barium ruthenium nitride (BaRuN3) [Cmcm] / OFR2 / atomic volume 16 Å3/atom
copper platinum cobalt oxide (CuPtCo2O4) [P2/c], at 4 GPa / DFT-PBEsol / atomic volume 10 Å3/atom
GeBr4 [I-42m], at 6 GPa / r2SCAN+D3(BJ) / atomic volume 26 Å3/atom [experiment: GeBr4 (P21/c) at ambient pressure: volume 34.68 Å³/atom (93 K, diffraction)]
WRu4NiAl2 [R-3m] / SevenNet-l3i5 (machine-learned potential) / atomic volume 14 Å3/atom
GeHfMg2O6 [R3], R3 order with 46% unlike pairs / hybrid DFT (HSE06) / atomic volume 10 Å3/atom
intermetallic Pd2CoSn4 [C2/m], -1.5% biaxial strain in the (001) plane / DFT (r2SCAN) / atomic volume 20 Å3/atom
intermetallic SrMg2Pt [Cmcm] / hybrid DFT (HSE06) / atomic volume 25 Å3/atom
ordered Cd0.4Zn0.6S0.2Te0.8 [R3m] / DFT (r2SCAN) / atomic volume 29 Å3/atom
gallium aluminum nitride (Ga2AlN3) [P3m1], -2% biaxial strain in the (0001) plane / hybrid DFT (HSE06) / atomic volume 11 Å3/atom
karrooite (magnesium dititanate), -0.8% biaxial strain in the (010) plane / GFN1-xTB (tight binding) / atomic volume 10 Å3/atom [experiment: unstrained MgTi2O5 (Cmcm): volume 11.37 Å³/atom (diffraction)]
Br6Rb3Sb [Fm-3m] / PET-OMat-S (machine-learned potential) / atomic volume 45 Å3/atom
BaCaAl2Bi4 [Imma] / PET-OMAD-S (machine-learned potential) / atomic volume 29 Å3/atom
ordered In0.5Ga0.5B2As3 [Cm], -2% uniaxial strain along [001] / PET-OMat-S (machine-learned potential) / atomic volume 17 Å3/atom
intermetallic TiPtNiHg [I-4m2] / DFT-PBEsol / atomic volume 15 Å3/atom
intermetallic V2In [Cmcm] / r2SCAN+D3(BJ)-ATM / atomic volume 16 Å3/atom
tetragonal perovskite SRO [I4/mcm], at 3 GPa / SevenNet-l3i5 (machine-learned potential) / atomic volume 12 Å3/atom [experiment: SrRuO3 (Pnma) at ambient pressure: volume 12.08 Å³/atom (diffraction)]